DFT results

MoSSe (Cm) was studied in r2SCAN+D3(BJ) (remark: without LO-TO splitting), where its highest phonon wavenumber at q = 0 (without LO–TO splitting) equals 440 cm^-1. Measurements on MoSSe (P3m1) find a highest zone-centre phonon of 442 cm⁻¹ (film, 1 layer, 10 K, Raman).
Within HSE06, PdAu2Zn2 (R-3m) (at 4.5 GPa) is found to have a calculated E<sub>g</sub> of 0.00 eV.
AgCu<sub>6</sub>Ir (P4/mmm) was studied in PBEsol, where its C<sub>33</sub> equals 218.3 GPa, its C<sub>44</sub> equals 92.37 GPa, its isotropic Poisson ratio (VRH) equals 0.354, its isotropic aggregate V<sub>P</sub> equals 4.741 km s⁻¹, its polycrystalline shear wave velocity equals 2.254 km s⁻¹ and its θ<sub>D</sub>^el equals 326.1 K.
MoTa<sub>2</sub>V (P4/mmm) was studied in PBEsol, where its crystal density equals 13.34 g/cm³, its mean NN distance equals 2.736 Å, its lattice parameter a equals 3.165 Å, its unit cell dimension c equals 6.324 Å and its mean distance between the vanadium site and the 14 closest atoms equals 2.917 Å.
BInNP (P3m1) (P = 2.5 GPa) was studied in PBEsol0, where its calculated min. direct gap equals 1.467 eV.
AlCoIrTi (F-43m) (P = 16 GPa) was studied in SevenNet-l3i5 (machine-learned potential), where its cell volume per atom equals 12.8 Å³ per atom.
FeNb<sub>2</sub>O<sub>9</sub>Pb<sub>3</sub> (P-3m1) was studied in r2SCAN, where its frequency of the lowest Γ-point optical mode (negative values denote imaginary frequencies) equals -82.51 cm^-1.
Pt<sub>3</sub>Si<sub>2</sub> (R-3m) (in the unit cell of Co<sub>3</sub>Si<sub>2</sub>) was studied in MACE-MPA-0 (machine-learned potential), where its frequency of the lowest Γ-point optical mode (negative values denote imaginary frequencies) equals -131.1 cm^-1.
FeGeK<sub>2</sub>Te<sub>4</sub> (I-42m) was studied in PBEsol+SOC (remark: doubtful: the gap is so narrow that the bands may be crossed or inverted), where its calculated E<sub>g</sub> equals 0.10 eV.
Within TASK, Cs<sub>2</sub>F<sub>6</sub>PbZn (Fm-3m) (in the unit cell of Rb<sub>2</sub>PbZnF<sub>6</sub>) is found to have a calculated E<sub>g</sub> of 6.09 eV.
Au<sub>2</sub>P<sub>2</sub>Se<sub>3</sub>Te (P1) was studied in HSE06+D3(BJ), where its calculated E<sub>g</sub> equals 0.00 eV.
Within rev-vdW-DF2, Ca<sub>2</sub>Ge<sub>2</sub>SeTe<sub>3</sub> (Pm) is found to have a cell volume per atom of 29.1 Å³ per atom.